| Formula | Space group | Case | Functional | Remark | Result | measured |
|---|---|---|---|---|---|---|
| NbCr2C2N | No. 38 | - | DFT-PBEsol | - | bulk elastic modulus 343 GPa | - |
| CuYGe | No. 186 | - | AM05 | - | formation energy per atom -0.73 eV per atom | - |
| CaZrIr2 | No. 123 | -4.5% biaxial strain in the (001) plane | r2SCAN+SOC | - | volume 17.9 A^3/atom | - |
| SiSn | P63mc | -1% biaxial strain in the (0001) plane | GFN1-xTB (tight binding) | - | E(ε) − E(0) 1.824 meV/atom; average of the two in-plane principal stresses (tension taken as positive) -1.073 GPa | - |
| Cs2CaI3Cl | Immm | - | PET-MAD-S 1.6 (machine-learned potential) | - | shear sound speed (polycrystalline) 1.324 km s⁻¹; Debye temperature ΘD from the average sound velocity 122.3 K | - |
| ordered Mo0.75W0.25O3 | No. 1 | -3% biaxial strain in the (001) plane | DFT-PBEsol | - | volume 12.9 A^3/atom | - |
| ordered GeSe0.25Te0.75 | No. 65 | - | DFT-PBEsol | - | bulk elastic modulus 58 GPa | - |
| Sc4HfZrCo6 | I4/mmm | - | DFT (r2SCAN) | - | DOS near EF (about ±0.4 eV) 0.392 states/eV per atom; spin polarisation near the Fermi level 37.45 %; largest atomic spin magnetic moment 1.171 μB | - |
| ordered Hf0.5Zr0.5S2 | No. 10 | -0.8% biaxial strain in the (001) plane | r2SCAN+D3(BJ) | - | volume 22.1 A^3/atom | - |
| CuGaAl | F-43m | - | SevenNet-0 (machine-learned potential) | - | formation energy per atom -0.14 eV per atom | - |
| In3AlN3As | No. 156 | - | hybrid DFT (HSE06) | - | computed band gap 0.00 eV | - |
| RbScO2 | P63/mmc | -1% uniaxial strain along [1-100] | DFT (r2SCAN) | - | average transverse strain 0.208 % | - |
| Rb2AsCl5 | I4mm | on the lattice of Rb2AsBr5 | HISS | - | computed minimum direct band gap 4.823 eV | - |
| thortveitite-type indium pyrosilicate | - | +2% uniaxial strain along [001] | SOGGA | without LO-TO splitting | highest phonon wavenumber at q = 0 (without LO–TO splitting) 1124 1/cm | unstrained In2Si2O7 (C2/m): highest zone-centre phonon = 1175 cm⁻¹ (infrared spectroscopy) |
| RuAgO4 | I-4 | - | DFT-PBEsol | - | cell parameter a 6.442 Å; ρ 4.477 g/cm³; nearest-neighbor distance averaged over all atoms 1.816 Å | - |
| L12 MnNi3 | Pm-3m | -2% uniaxial strain along [001] | DFT-PBEsol | - | computed band gap 0.00 eV | unstrained MnNi3 (ordered fcc, Pm-3m): band gap = 0 eV (metallic, no gap) |